Relaxed structures from a DFT study of interstitial Cu in HfSiO4 (I41/amd)

They can include metastable forms and reference structures, such as a clean host or a free molecule. Learned potentials proposed many of the starting structures, and made any amorphous part.

A periodic cell (CuHf42O168Si42, charge -1), relaxed in r2SCAN:
253
Lattice="-13.1625 0 5.9708 -6.5812 -13.1625 0 3.2906 3.2906 14.927" pbc="T T T"
O -4.502 -8.22 0.337
Si -3.295 -4.946 0.723
O -6.653 -12.656 1.143
O -6.628 -10.236 1.156
O -9.889 -12.719 1.834
O -3.277 -6.142 1.83
O -3.281 -3.715 1.788
Si -6.675 -11.432 2.228
Si -6.57 -4.921 2.243
Hf -3.263 -1.637 2.233
O -7.8 -8.217 2.659
O -5.36 -8.218 2.654
O -5.367 -1.633 2.653
O -1.241 -1.632 2.661
O -11.965 -11.511 3.329
O -7.839 -11.474 3.34
O -5.398 -11.475 3.286
O -7.789 -4.93 3.318
O -5.348 -4.927 3.314
Hf -9.903 -11.521 3.74
Si -6.578 -8.234 3.735
Hf -9.875 -4.936 3.732
Hf -3.232 -4.912 3.712
Si -6.578 -1.633 3.738
O -9.891 -9.446 4.144
O -3.274 -6.994 4.145
O -9.872 -2.862 4.134
O -3.299 -2.855 4.133
O -9.882 -7.015 4.152
O -3.309 -0.419 4.155
O -6.572 -9.457 4.807
O -13.169 -9.449 4.811
O -13.166 -7.022 4.83
O -6.575 -7.016 4.813
O -6.578 -2.855 4.814
O -0.07 -0.469 4.84
O -6.587 -0.42 4.826
Hf -6.608 -11.578 5.244
Hf -13.173 -11.491 5.246
Si -9.878 -8.236 5.229
Hf -13.21 -4.952 5.206
Hf -6.563 -4.938 5.216
Si -9.892 -1.67 5.24
Si -3.291 -1.645 5.219
O -11.1 -11.515 5.649
O -8.67 -11.519 5.65
O -8.646 -4.972 5.62
O -11.085 -4.916 5.639
O -4.499 -4.933 5.635
O -2.066 -4.942 5.635
O -17.687 -11.499 5.663
O -15.247 -11.523 5.654
O -8.654 -8.255 6.297
O -15.235 -8.201 6.309
O -11.089 -8.239 6.314
O -4.507 -8.216 6.302
O -11.091 -1.74 6.345
O -8.657 -1.675 6.306
O -2.098 -1.662 6.319
O -4.512 -1.648 6.299
Si -16.461 -11.501 6.728
Si -9.883 -11.526 6.726
Hf -6.584 -8.237 6.707
Si -9.858 -5.004 6.701
Si -3.283 -4.939 6.711
Hf -6.569 -1.639 6.714
Hf -13.149 -8.118 6.758
Hf -13.206 -1.782 6.753
O -13.628 -3.807 6.852
O -13.163 -10.266 7.142
O -6.575 -10.306 7.131
O -6.578 -6.158 7.127
O -6.583 -3.721 7.129
O -6.587 0.448 7.143
O 0.006 0.43 7.137
O -13.059 -6.045 7.169
O -16.439 -10.293 7.815
O -9.875 -10.314 7.808
O -9.849 -6.214 7.78
O -3.285 -6.155 7.795
O -9.804 -3.816 7.81
O -3.286 -3.728 7.799
O -9.89 0.429 7.808
O -3.298 0.421 7.802
Si -13.15 -11.485 8.211
Hf -16.449 -8.202 8.21
Hf -9.87 -8.247 8.218
Hf -3.293 -8.223 8.213
Si -6.583 -4.942 8.207
Si -13.063 -4.641 8.217
Hf -9.811 -1.803 8.201
Hf -3.276 -1.655 8.204
Si 0.004 1.645 8.213
O -12.355 -2.983 8.472
O -14.374 -8.192 8.627
O -11.937 -8.223 8.648
O -7.793 -8.243 8.619
O -5.362 -8.228 8.621
O -7.773 -1.642 8.615
O -5.352 -1.639 8.622
O -1.22 -1.64 8.622
Cu -11.71 -0.264 8.583
O -14.365 -11.491 9.3
O -11.94 -11.512 9.298
O -7.787 -4.953 9.3
O -5.36 -4.937 9.283
O -14.323 -4.816 9.301
O -1.213 1.643 9.291
O 1.221 1.645 9.29
O -11.913 -5.158 9.355
Si -13.007 -1.758 9.575
Hf -16.393 -11.471 9.735
Si -13.162 -8.209 9.715
Si -6.58 -8.231 9.699
Hf -9.894 -4.988 9.724
Hf -3.29 -4.937 9.699
Si -6.563 -1.638 9.704
Si 0.005 -1.645 9.685
Hf -3.284 1.633 9.707
O -9.868 -9.465 10.13
O -16.44 -9.419 10.121
O -9.832 -7.039 10.127
O -3.294 -7.008 10.117
O -9.874 -2.856 10.11
O -3.291 -2.866 10.116
O -3.291 -0.432 10.119
O -9.734 -0.383 10.16
O -13.163 -9.446 10.778
O -6.58 -9.447 10.777
O -13.199 -7.031 10.827
O -6.578 -7.017 10.783
O -6.573 -2.859 10.777
O -13.116 -2.844 10.849
O -6.574 -0.421 10.782
O 0.002 -0.43 10.771
Hf -13.143 -11.509 11.205
Si -16.448 -8.202 11.202
Si -9.866 -8.248 11.206
Si -3.291 -8.224 11.195
Hf -13.143 -4.933 11.183
Hf -6.582 -4.938 11.186
Si -9.846 -1.63 11.193
Si -3.294 -1.65 11.193
Hf 0.009 1.639 11.195
O -17.658 -11.521 11.585
O -15.225 -11.47 11.621
O -11.072 -4.944 11.635
O -8.646 -4.94 11.618
O -4.511 -4.932 11.606
O -2.081 -4.941 11.602
O -4.5 1.642 11.613
O -2.07 1.637 11.613
O 2.082 1.67 11.6
O -15.242 -8.23 12.291
O -11.086 -8.229 12.28
O -8.654 -8.241 12.287
O -4.51 -8.227 12.272
O -8.636 -1.675 12.281
O -11.06 -1.62 12.272
O -4.511 -1.646 12.27
O -2.082 -1.646 12.273
Hf -13.166 -1.65 12.633
Si -16.457 -11.509 12.686
Hf -13.166 -8.218 12.693
Hf -6.586 -8.226 12.685
Si -9.857 -4.938 12.703
Si -3.294 -4.934 12.684
Hf -0.011 -1.665 12.67
Hf -6.579 -1.647 12.692
Si -3.284 1.647 12.693
O -13.146 -10.299 13.102
O -6.595 -10.299 13.085
O -13.156 -6.163 13.122
O -6.585 -6.152 13.102
O -13.157 -3.722 13.117
O -6.58 -3.719 13.099
O -6.578 0.431 13.102
O 0.006 0.424 13.1
O -16.472 -10.296 13.767
O -9.875 -10.298 13.77
O -9.859 -6.155 13.782
O -3.291 -6.147 13.761
O -9.862 -3.721 13.778
O -3.293 -3.713 13.762
O -9.858 0.436 13.759
O -3.296 0.43 13.768
Hf -9.878 -8.226 14.191
Hf -3.309 -8.232 14.177
Si -13.158 -4.936 14.185
Si -6.583 -4.934 14.18
Hf -9.876 -1.644 14.174
Hf -3.296 -1.635 14.18
Si -6.574 1.648 14.182
Si -0.014 1.651 14.17
O -14.382 -8.236 14.605
O -11.947 -8.229 14.606
O -7.81 -8.227 14.597
O -5.385 -8.214 14.584
O -11.933 -1.64 14.59
O -7.796 -1.643 14.597
O -5.367 -1.645 14.593
O -1.253 -1.641 14.604
O -1.233 1.651 15.244
O 1.196 1.694 15.245
O -14.377 -4.944 15.265
O -11.944 -4.941 15.271
O -7.797 -4.933 15.264
O -5.367 -4.924 15.259
O -5.362 1.647 15.266
O -7.795 1.652 15.252
Si -13.165 -8.231 15.682
Si -6.595 -8.221 15.674
Hf -9.872 -4.931 15.684
Hf -3.294 -4.902 15.664
Si -6.581 -1.645 15.675
Hf -9.867 1.651 15.673
Hf -3.286 1.651 15.686
O -16.453 -9.436 16.083
O -9.883 -9.436 16.093
O -9.882 -7.006 16.101
O -9.868 -2.858 16.075
O -3.293 -2.847 16.087
O -9.862 -0.42 16.08
O -3.3 -0.415 16.09
O -6.592 -7.001 16.748
O -13.168 -2.864 16.737
O -6.579 -0.424 16.748
O -13.162 -9.443 16.769
O -13.168 -7.016 16.763
O -6.574 -2.861 16.754
Si -9.889 -8.224 17.177
Hf -13.168 -4.939 17.165
Hf -6.582 -4.933 17.17
Si -9.864 -1.642 17.154
Hf -6.58 1.644 17.169
O -11.092 -4.928 17.588
O -8.66 -4.928 17.584
O -8.65 1.679 17.556
O -4.511 1.661 17.592
O -15.239 -8.222 18.247
O -11.095 -1.657 18.212
O -8.642 -1.661 18.22
O -11.104 -8.229 18.257
Hf -13.172 -8.232 18.672
Si -9.876 -4.944 18.669
Si -9.858 1.671 18.651
O -13.201 -3.748 19.041
O -13.157 -6.167 19.087
O -6.614 2.859 19.11
O -9.836 0.424 19.671
O -9.853 2.876 19.736
Si -13.159 -4.937 20.151
O -12.031 -1.784 20.464

A periodic cell (CuHf42O168Si42, charge -3), relaxed in r2SCAN:
253
Lattice="-13.1625 0 5.9708 -6.5812 -13.1625 0 3.2906 3.2906 14.927" pbc="T T T"
O -4.514 -8.201 0.346
Si -3.29 -4.927 0.762
O -6.622 -12.743 1.163
O -6.581 -10.296 1.157
O -3.287 -6.163 1.824
O -9.854 -12.748 1.918
O -3.294 -3.767 1.899
Si -6.609 -11.515 2.233
Si -6.584 -4.935 2.245
Hf -3.294 -1.697 2.282
O -7.773 -8.202 2.667
O -5.346 -8.225 2.667
O -5.359 -1.668 2.688
O -1.212 -1.661 2.685
O -7.793 -11.502 3.338
O -7.793 -4.928 3.331
O -5.366 -4.939 3.327
O -12.018 -11.578 3.358
Hf -9.937 -11.452 3.643
Si -6.562 -8.213 3.742
Hf -9.874 -4.906 3.715
Hf -3.288 -4.944 3.743
Si -6.59 -1.641 3.736
O -3.268 -7.012 4.149
O -9.867 -2.841 4.139
O -9.868 -9.399 4.238
O -9.837 -6.958 4.182
O -3.286 -2.869 4.181
O -3.292 -0.427 4.159
O -13.129 -9.398 4.833
O -6.568 -9.427 4.819
O -13.203 -6.979 4.832
O -6.564 -6.995 4.819
O -6.587 -2.861 4.817
O -6.615 -0.445 4.833
O 0.012 -0.43 4.823
Hf -13.156 -11.509 5.161
Hf -6.61 -11.507 5.212
Hf -13.162 -4.92 5.231
Hf -6.585 -4.92 5.23
Si -9.877 -1.625 5.214
Si -3.292 -1.625 5.235
Si -9.858 -8.166 5.264
O -15.238 -11.5 5.649
O -11.101 -11.499 5.643
O -11.086 -4.919 5.634
O -8.649 -4.899 5.646
O -4.506 -4.933 5.642
O -17.681 -11.515 5.651
O -8.643 -11.505 5.652
O -2.071 -4.938 5.651
O -15.243 -8.21 6.317
O -11.079 -8.155 6.335
O -8.636 -8.176 6.331
O -4.493 -8.215 6.292
O -11.088 -1.628 6.3
O -8.665 -1.633 6.305
O -4.51 -1.637 6.317
O -2.075 -1.637 6.319
Si -16.458 -11.507 6.713
Si -9.876 -11.5 6.697
Hf -13.16 -8.223 6.722
Hf -6.545 -8.209 6.719
Si -9.872 -4.911 6.712
Si -3.292 -4.925 6.723
Hf -13.188 -1.667 6.723
Hf -6.59 -1.623 6.711
O -13.164 -10.278 7.14
O -6.572 -10.28 7.13
O -13.166 -6.152 7.145
O -6.575 -6.125 7.129
O -13.115 -3.731 7.14
O -6.582 -3.698 7.136
O -6.585 0.429 7.135
O 0.003 0.438 7.126
O -16.459 -10.294 7.801
O -9.872 -10.281 7.782
O -9.867 -6.122 7.794
O -3.287 -6.139 7.801
O -9.88 -3.7 7.798
O -3.305 -3.703 7.794
O -9.875 0.438 7.799
O -3.299 0.445 7.79
Si -13.166 -11.507 8.196
Si -6.575 -11.503 8.199
Hf -16.445 -8.226 8.21
Hf -9.853 -8.207 8.205
Si -13.155 -4.939 8.22
Si -6.582 -4.913 8.212
Hf -9.882 -1.631 8.202
Hf -3.296 -1.627 8.213
O -14.375 -8.219 8.618
O -11.936 -8.212 8.63
O -7.762 -8.179 8.593
O -5.305 -8.176 8.593
O -11.941 -1.645 8.634
O -7.807 -1.641 8.625
O -5.371 -1.64 8.629
O -1.22 -1.628 8.633
O -18.535 -11.52 9.274
O -14.387 -11.521 9.276
O -11.951 -11.512 9.28
O -14.372 -4.927 9.299
O -11.94 -4.935 9.299
O -7.8 -4.911 9.291
O -5.366 -4.912 9.289
O -1.218 1.649 9.262
O 1.235 1.649 9.262
Hf -16.468 -11.518 9.699
Hf -9.871 -11.504 9.685
Si -13.159 -8.216 9.697
Si -6.532 -8.186 9.651
Hf -9.872 -4.926 9.701
Hf -3.297 -4.922 9.707
Si -13.153 -1.646 9.716
Si -6.59 -1.644 9.701
Si -0.005 -1.641 9.718
O -16.435 -9.446 10.122
O -9.844 -9.428 10.083
O -9.85 -6.992 10.074
O -3.253 -6.988 10.118
O -9.871 -2.86 10.123
O -3.292 -2.848 10.115
O -9.883 -0.432 10.117
O -3.305 -0.424 10.11
O -6.553 -9.417 10.684
O -6.559 -6.972 10.739
O -13.179 -9.447 10.753
O -13.179 -6.995 10.765
O -13.149 -2.862 10.795
O -6.593 -2.86 10.781
O -6.591 -0.433 10.782
O 0.004 -0.419 10.792
Si -16.442 -8.229 11.199
Si -9.856 -8.205 11.161
Si -3.248 -8.217 11.181
Hf -13.157 -4.942 11.207
Hf -6.589 -4.922 11.206
Si -9.875 -1.645 11.2
Si -3.29 -1.634 11.199
Hf -6.6 1.639 11.177
Hf 0.004 1.656 11.189
O -15.264 -11.553 11.577
O -17.684 -11.508 11.608
O -8.663 -4.952 11.629
O -11.087 -4.933 11.601
O -4.52 -4.921 11.612
O -2.098 -4.887 11.617
O -2.1 1.61 11.554
O -4.523 1.661 11.604
O -11.097 -8.197 12.183
O -8.64 -8.179 12.215
O -4.496 -8.203 12.213
O -15.232 -8.224 12.288
O -8.658 -1.653 12.278
O -4.515 -1.657 12.266
O -11.089 -1.645 12.282
O -2.077 -1.621 12.282
Hf -6.578 -8.206 12.591
Si -16.46 -11.516 12.681
Hf -13.158 -8.272 12.682
Si -9.89 -4.951 12.703
Si -3.307 -4.918 12.696
Hf -13.165 -1.631 12.697
Hf -6.58 -1.647 12.695
Hf 0 -1.529 12.72
Si -3.286 1.621 12.666
O -6.588 -10.307 12.86
O -13.293 -10.376 13.007
O -13.124 -6.142 13.109
O -6.576 -6.139 13.088
O -13.184 -3.707 13.098
O -6.583 -3.717 13.109
O -6.585 0.4 13.109
O 0.011 0.53 13.131
O -9.793 -10.337 13.744
O -3.326 0.4 13.736
O -16.425 -10.292 13.753
O -9.955 -6.166 13.786
O -3.296 -6.142 13.762
O -9.896 -3.728 13.772
O -3.304 -3.707 13.778
O -9.867 0.429 13.764
Hf -9.952 -8.275 14.203
Hf -16.325 -8.206 14.205
Hf -3.305 -8.23 14.159
Si -13.197 -4.919 14.182
Si -6.575 -4.94 14.191
Hf -9.873 -1.659 14.192
Hf -3.294 -1.632 14.193
Si -6.59 1.645 14.16
O -12.005 -8.67 14.325
Si 0.025 1.874 14.27
O -7.751 -8.362 14.486
O -5.335 -8.283 14.522
O -14.247 -8.106 14.629
O -11.954 -1.634 14.6
O -7.799 -1.644 14.598
O -5.369 -1.645 14.59
O -1.217 -1.624 14.613
Si -6.511 -9.215 15.23
O -14.422 -4.899 15.245
O -7.82 -4.937 15.24
O -5.362 1.661 15.223
O -12.009 -4.865 15.284
O -5.362 -4.917 15.266
O -1.248 1.43 15.299
O 1.279 1.373 15.3
O -7.79 1.671 15.259
Si -12.838 -8.1 15.679
Hf -9.963 -4.99 15.697
Hf -3.302 -4.94 15.682
Si -6.579 -1.622 15.681
Hf -9.861 1.65 15.668
Hf -3.257 1.66 15.671
O -11.15 -7.362 15.925
Cu -8.316 -6.984 15.919
O -9.86 -9.472 16.094
O -16.397 -9.425 16.06
O -9.891 -2.868 16.08
O -3.284 -2.866 16.1
O -9.857 -0.436 16.081
O -3.321 -0.44 16.088
O -6.578 -0.388 16.741
O -13.018 -9.364 16.759
O -13.354 -6.955 16.815
O -13.179 -2.843 16.769
O -6.569 -2.824 16.765
O -6.609 -6.911 16.903
Si -9.947 -8.056 17.026
Hf -6.555 1.722 17.139
Hf -6.564 -4.956 17.236
Hf -13.195 -4.922 17.196
Si -9.875 -1.655 17.164
O -11.048 1.631 17.538
O -11.085 -4.965 17.592
O -8.643 -4.791 17.625
O -4.506 1.637 17.577
O -8.63 1.68 17.574
O -11.089 -1.626 18.249
O -8.657 -1.648 18.242
O -15.241 -8.263 18.271
O -11.071 -8.151 18.295
Hf -13.145 -8.185 18.642
Si -9.856 1.641 18.645
Si -9.863 -4.899 18.674
O -13.179 -6.11 19.101
O -13.162 -3.67 19.091
O -6.578 2.885 19.066
O -9.819 0.417 19.713
O -9.913 2.845 19.737
Si -13.169 -4.887 20.164
O -11.942 -1.616 20.586

A periodic cell (CuHf42O168Si42, charge -2, atomic moments summing to 0.7 μB), relaxed in r2SCAN:
253
Lattice="-13.1625 0 5.9708 -6.5812 -13.1625 0 3.2906 3.2906 14.927" pbc="T T T"
O -4.511 -8.216 0.328
Si -3.297 -4.95 0.723
O -6.715 -12.636 1.091
O -6.659 -10.229 1.139
O -9.906 -12.715 1.826
O -3.278 -6.146 1.829
O -3.292 -3.719 1.787
Si -6.704 -11.443 2.201
Si -6.574 -4.921 2.241
Hf -3.264 -1.637 2.23
O -5.376 -8.209 2.643
O -5.375 -1.633 2.644
O -7.811 -8.212 2.657
O -1.269 -1.65 2.69
O -11.973 -11.506 3.322
O -7.867 -11.479 3.322
O -5.443 -11.427 3.26
O -7.792 -4.925 3.319
O -5.352 -4.929 3.311
Hf -9.911 -11.521 3.737
Si -6.587 -8.231 3.73
Hf -9.878 -4.929 3.739
Hf -3.234 -4.916 3.708
Si -6.581 -1.632 3.733
O -9.9 -9.44 4.139
O -3.279 -6.991 4.146
O -9.889 -2.854 4.142
O -3.314 -2.86 4.137
O -9.886 -7.01 4.152
O -3.32 -0.418 4.155
O -13.17 -9.442 4.805
O -6.59 -9.447 4.808
O -13.168 -7.014 4.825
O -6.582 -7.012 4.808
O -6.575 -2.855 4.806
O -6.586 -0.416 4.814
O -0.115 -0.459 4.852
Hf -6.617 -11.575 5.229
Hf -13.177 -11.487 5.239
Si -9.886 -8.232 5.226
Hf -13.21 -4.933 5.213
Hf -6.563 -4.935 5.213
Si -3.292 -1.647 5.216
Si -9.901 -1.657 5.25
O -15.248 -11.507 5.628
O -11.102 -11.509 5.645
O -8.675 -11.508 5.645
O -8.647 -4.963 5.623
O -11.083 -4.912 5.638
O -4.501 -4.936 5.633
O -2.066 -4.939 5.634
O -17.689 -11.499 5.65
O -15.237 -8.196 6.299
O -11.095 -8.233 6.312
O -8.662 -8.249 6.295
O -4.515 -8.212 6.301
O -8.646 -1.669 6.288
O -2.098 -1.669 6.318
O -4.511 -1.647 6.298
O -11.09 -1.703 6.363
Si -16.456 -11.502 6.714
Si -9.885 -11.52 6.722
Hf -6.591 -8.236 6.701
Si -9.859 -4.99 6.705
Si -3.285 -4.94 6.707
Hf -6.572 -1.638 6.71
Hf -13.158 -8.107 6.754
Hf -13.199 -1.729 6.808
O -13.629 -3.792 6.85
O -13.163 -10.262 7.132
O -6.581 -10.301 7.128
O -6.583 -6.16 7.125
O -6.573 -3.727 7.12
O -0.004 0.433 7.14
O -6.577 0.453 7.128
O -13.062 -6.036 7.171
O -16.441 -10.288 7.79
O -9.875 -10.308 7.804
O -9.851 -6.209 7.776
O -3.287 -6.156 7.79
O -9.81 -3.808 7.815
O -3.288 -3.73 7.796
O -9.844 0.424 7.776
O -3.294 0.424 7.796
Si -13.149 -11.483 8.203
Si -6.583 -11.513 8.21
Hf -16.458 -8.222 8.216
Hf -9.877 -8.243 8.214
Hf -3.301 -8.228 8.202
Si -6.584 -4.942 8.204
Si -13.067 -4.62 8.212
Hf -9.795 -1.772 8.231
Hf -3.273 -1.653 8.196
O -12.356 -2.967 8.476
O -14.378 -8.185 8.621
O -11.941 -8.216 8.646
O -7.801 -8.241 8.616
O -5.37 -8.226 8.619
O -7.737 -1.668 8.588
O -5.334 -1.636 8.627
O -1.218 -1.641 8.62
Cu -11.646 -0.225 8.793
O -14.343 -11.503 9.301
O -11.928 -11.508 9.283
O -7.787 -4.954 9.297
O -5.362 -4.939 9.279
O -14.326 -4.804 9.301
O -1.216 1.649 9.292
O 1.215 1.647 9.287
O -11.918 -5.148 9.351
Si -13.001 -1.746 9.572
Hf -16.414 -11.533 9.716
Si -13.168 -8.205 9.711
Si -6.587 -8.229 9.696
Hf -9.9 -4.981 9.716
Hf -3.294 -4.936 9.692
Si -6.552 -1.639 9.703
Si 0.009 -1.643 9.68
Hf -3.288 1.635 9.705
O -9.874 -9.462 10.127
O -16.476 -9.417 10.106
O -9.84 -7.038 10.123
O -3.3 -7.006 10.108
O -9.863 -2.884 10.126
O -3.285 -2.867 10.113
O -3.284 -0.43 10.117
O -9.469 -0.444 10.192
O -13.162 -9.44 10.775
O -6.588 -9.445 10.774
O -13.204 -7.026 10.822
O -6.586 -7.014 10.778
O -6.572 -2.863 10.776
O -6.546 -0.431 10.792
O 0.005 -0.427 10.767
O -13.11 -2.837 10.853
Hf -13.16 -11.511 11.188
Si -16.461 -8.213 11.19
Si -9.874 -8.246 11.202
Si -3.299 -8.223 11.186
Hf -13.145 -4.923 11.176
Hf -6.587 -4.935 11.184
Si -9.796 -1.65 11.2
Si -3.288 -1.65 11.188
Hf 0.006 1.642 11.194
O -17.673 -11.561 11.586
O -15.221 -11.461 11.634
O -11.078 -4.955 11.635
O -8.647 -4.946 11.622
O -4.514 -4.93 11.598
O -2.084 -4.936 11.595
O -4.507 1.642 11.606
O -2.075 1.638 11.613
O 2.076 1.668 11.593
O -15.253 -8.234 12.283
O -11.093 -8.228 12.277
O -8.662 -8.239 12.282
O -4.52 -8.223 12.258
O -8.624 -1.744 12.333
O -4.502 -1.652 12.27
O -11.038 -1.595 12.256
O -2.076 -1.644 12.268
Hf -13.156 -1.642 12.624
Si -16.464 -11.517 12.68
Hf -13.177 -8.22 12.684
Hf -6.593 -8.225 12.681
Si -9.862 -4.943 12.701
Si -3.298 -4.931 12.676
Hf -0.008 -1.661 12.667
Hf -6.572 -1.647 12.698
Si -3.294 1.646 12.688
O -13.151 -10.296 13.099
O -6.6 -10.299 13.082
O -13.163 -6.163 13.12
O -6.593 -6.149 13.097
O -13.155 -3.72 13.115
O -6.572 -3.719 13.098
O -6.582 0.429 13.104
O 0.006 0.426 13.098
O -16.489 -10.299 13.76
O -9.885 -10.299 13.765
O -9.864 -6.16 13.78
O -3.297 -6.143 13.75
O -9.88 -3.731 13.782
O -3.296 -3.71 13.754
O -9.854 0.432 13.763
O -3.304 0.429 13.763
Hf -9.888 -8.228 14.186
Hf -3.321 -8.235 14.169
Si -13.162 -4.936 14.18
Si -6.587 -4.933 14.177
Hf -9.868 -1.648 14.175
Hf -3.294 -1.636 14.177
Si -6.578 1.65 14.177
Si -0.016 1.653 14.172
O -14.39 -8.235 14.598
O -11.956 -8.227 14.6
O -7.827 -8.227 14.593
O -5.411 -8.2 14.562
O -11.93 -1.64 14.585
O -7.792 -1.638 14.616
O -5.364 -1.64 14.595
O -1.254 -1.644 14.601
O -1.247 1.647 15.232
O -7.798 1.655 15.249
O -14.381 -4.941 15.26
O -11.949 -4.944 15.269
O -7.803 -4.928 15.258
O -5.373 -4.921 15.257
O -5.367 1.649 15.262
O 1.183 1.703 15.255
Si -13.173 -8.229 15.676
Si -6.608 -8.217 15.667
Hf -9.878 -4.931 15.68
Hf -3.298 -4.907 15.658
Si -6.574 -1.64 15.683
Hf -9.87 1.65 15.668
Hf -3.291 1.651 15.682
O -16.461 -9.433 16.072
O -9.891 -9.435 16.087
O -9.89 -7.005 16.095
O -9.872 -2.86 16.074
O -3.301 -2.844 16.083
O -9.864 -0.42 16.082
O -3.302 -0.415 16.088
O -6.606 -6.995 16.739
O -13.166 -2.864 16.731
O -13.167 -9.441 16.761
O -13.175 -7.011 16.753
O -6.566 -2.859 16.757
O -6.57 -0.419 16.755
Si -9.896 -8.222 17.17
Hf -13.172 -4.938 17.161
Hf -6.586 -4.929 17.169
Si -9.863 -1.643 17.155
Hf -6.588 1.65 17.172
O -8.655 1.686 17.543
O -11.096 -4.923 17.584
O -8.665 -4.922 17.579
O -4.517 1.66 17.59
O -15.242 -8.217 18.231
O -11.113 -8.226 18.244
O -11.097 -1.661 18.209
O -8.637 -1.669 18.212
Si -9.86 1.664 18.647
Hf -13.18 -8.229 18.668
Si -9.879 -4.935 18.666
O -13.204 -3.744 19.036
O -13.164 -6.159 19.076
O -6.62 2.862 19.101
O -9.819 0.406 19.638
O -9.86 2.88 19.715
Si -13.164 -4.934 20.147
O -12.034 -1.782 20.462
